Computed values

When GaAs (F-43m) is measured, the highest zone-centre phonon is 267.5 cm⁻¹ (zone-centre TO phonon). Calculations on zinc-blende GaAs with PBEsol (remark: without LO-TO splitting) yield a highest zone-center phonon of 263 cm-1. Measurements on TiNi3 (P63/mmc) find a formation enthalpy of -168.8 kJ/mol (298 K, direct synthesis calorimetry). With PET-OMat (a learned potential that was trained on PBE), at its own relaxed structure and not DFT's, we obtain for D024 TiNi3 a formation energy of -0.48 eV/atom. With r2SCAN, we obtain for Cl3 Y1 (C2/m, #12) a computed band gap of 5.30 eV. In the lab, Cu3SbSe3 (Pnma) shows a = 7.987, b = 10.614, c = 6.837 Å (diffraction, on the paper's own axes). Calculations on bytízite (Cu3SbSe3) with revPBE yield a lattice constant a of 8.164 Å, a lattice constant b of 10.719 Å and a lattice constant c of 7.043 Å. Calculations on Br1 Na1 O3 (P2_13, #198) (on the r2SCAN+rVV10 structure) with r2SCAN yield an electronic permittivity of 2.73. Measurements on HfMo2 (Fd-3m) find a formation enthalpy of -19.2 kJ/mol (powder, high-temperature direct synthesis calorimetry). With RPBE, we obtain for HfMo2 (Fd-3m) a formation energy of -0.17 eV/atom. Experimentally, AlAs (F-43m) has a zone-centre TO phonon of 364 cm⁻¹ (300 K). Calculations on zinc-blende AlAs (F-43m, #216) with revTPSS yield a TO phonon at Γ of 351 cm⁻¹. In the lab, Ti2O3 (R-3c) shows a longitudinal speed of sound of 8.535 km/s (α-Al2O3 type, 296 K, Hill average of single-crystal constants, ultrasonic pulse), a transverse speed of sound of 4.543 km/s (α-Al2O3 type, 296 K, Hill average of single-crystal constants, ultrasonic pulse) and a Debye temperature of 674 K (calorimetric, specific heat). Calculations on corundum-type Ti2O3 (R-3c, #167) with optB88-vdW yield a longitudinal speed of sound of 8.62 km/s, a transverse speed of sound of 4.41 km/s and a Debye temperature of 672 K.